DFT results

Ti3SiC (Cmcm) by LDA -> average DOS within approximately ±0.4 eV of the Fermi level 0.619 states/eV per atom
Cr3PdN (Pm-3m) by vdW-DF2 (remark: not the ground state; doubtful) -> average DOS within approximately ±0.4 eV of the Fermi level 1.270 states/eV per atom
WRu4Al3 (I4/mmm), V_Al (q = 0) center (site 2 of 2), supercell size: 32 atoms by HSE06 -> average DOS within approximately ±0.4 eV of the Fermi level 0.372 states/eV per atom
TiMo3S6Se2 (Pmm2), V_Mo (q = 0) center (next to 6 S), supercell size: 24 atoms by GFN1-xTB (tight binding) (remark: doubtful: it relaxed to a cell whose proportions differ from the given one's by over 8%) -> average DOS within approximately ±0.4 eV of the Fermi level 0.440 states/eV per atom
TaRhSi (Pnma), vanadium at the tantalum position, substitution level 1/8 by r2SCAN+SOC (remark: doubtful: the average over energy may be far from the value at the Fermi level itself, and can even change the other way) -> average DOS within approximately ±0.4 eV of the Fermi level 0.349 states/eV per atom
NpCuPO (P4/nmm), Lu substituting for Np, 1 in 8 by LDA -> average DOS within approximately ±0.4 eV of the Fermi level 1.170 states/eV per atom, spin polarisation in the vicinity of the Fermi level 91.92 %, net μ_spin per cell 20.54 μ_B, largest local magnetic moment (spin contribution) 2.604 μ_B
Zr3Ti4NiSi8 (Pm), neutral Si vacancy (site 1 of 8), 32-atom cell by r2SCAN+rVV10 -> average DOS within approximately ±0.4 eV of the Fermi level 0.570 states/eV per atom
Sc3Bi2Se (C2/m), neutral Se vacancy, 36-atom cell by r2SCAN -> average DOS within approximately ±0.4 eV of the Fermi level 0.453 states/eV per atom
Sr2NiCuAs2 (P-6m2), Cu_As (q = 0) center (next to 3 Cu), supercell size: 24 atoms by PBEsol (remark: doubtful) -> average DOS within approximately ±0.4 eV of the Fermi level 0.396 states/eV per atom
In3Ga3P2Sb4 (Cm) by HISS -> average DOS within approximately ±0.4 eV of the Fermi level 0.031 states/eV per atom
Fe5Pt4Ni7 (Pmmm), Al_Fe center (site 2 of 3), Al doping level: 20% by r2SCAN -> average DOS within approximately ±0.4 eV of the Fermi level 0.579 states/eV per atom, spin polarisation in the vicinity of the Fermi level -58.17 %, net μ_spin per cell 19.26 μ_B, largest local magnetic moment (spin contribution) 3.377 μ_B
Ba2Pt3PdZn4 (P-4m2), H_i (q = 0) center, supercell size: 30 atoms by HSE06 -> average DOS within approximately ±0.4 eV of the Fermi level 0.278 states/eV per atom
Rh4Cu5 (I4/mmm), V_Cu (q = 0) center (next to 4 Cu and 8 Rh), supercell size: 27 atoms by MS1 -> average DOS within approximately ±0.4 eV of the Fermi level 1.086 states/eV per atom
Ba2GaAsP (Pmmn) by WC -> average DOS within approximately ±0.4 eV of the Fermi level 0.320 states/eV per atom
211 MAX phase Ti2AlC, Pt_Ti center, Pt doping level: 6.25% by HSE06 -> average DOS within approximately ±0.4 eV of the Fermi level 0.292 states/eV per atom
Ti2ZnSb3 (P-4m2), Au_Zn center, substitution level 1/4 by LDA -> average DOS within approximately ±0.4 eV of the Fermi level 0.671 states/eV per atom
FeAl6 (Cmcm), Co_Al center (site 3 of 3), substitution level 1/24 by TM -> average DOS within approximately ±0.4 eV of the Fermi level 0.367 states/eV per atom
CaPd12Sn3 (P4/mmm), Ga_Sn center (site 2 of 2), substitution level 1/6 by LDA -> average DOS within approximately ±0.4 eV of the Fermi level 0.621 states/eV per atom
ZrPt3Al2 (P63/mmc) by LDA -> average DOS within approximately ±0.4 eV of the Fermi level 0.408 states/eV per atom
rocksalt UN by PBEsol -> average DOS within approximately ±0.4 eV of the Fermi level 1.786 states/eV per atom, spin polarisation in the vicinity of the Fermi level 50.30 %, G_H 70.13 GPa, aggregate Young's modulus Y (VRH) 191.6 GPa, single-crystal elastic constant C11 441.9 GPa, single-crystal elastic constant C12 136.2 GPa [measured: shear modulus = 109 GPa (polycrystal, ultrasonic pulse-echo), Young's modulus = 260.4 GPa (NaCl type, polycrystal, 298 K, adiabatic, porosity fit at zero porosity)]
Mn2Ga2Ge (P-3m1) by vdW-DF-cx -> average DOS within approximately ±0.4 eV of the Fermi level 0.660 states/eV per atom, spin polarisation in the vicinity of the Fermi level 1.14 %, largest local magnetic moment (spin contribution) 2.186 μ_B
LiZrCu2Au2 (Imm2) by rSCAN -> average DOS within approximately ±0.4 eV of the Fermi level 0.544 states/eV per atom
SrPt2B (P3212), Al_B center, substitution level 1/9 by mBEEF -> average DOS within approximately ±0.4 eV of the Fermi level 0.348 states/eV per atom
Ba3Ag5 (Cmcm) by r2SCAN -> average DOS within approximately ±0.4 eV of the Fermi level 0.466 states/eV per atom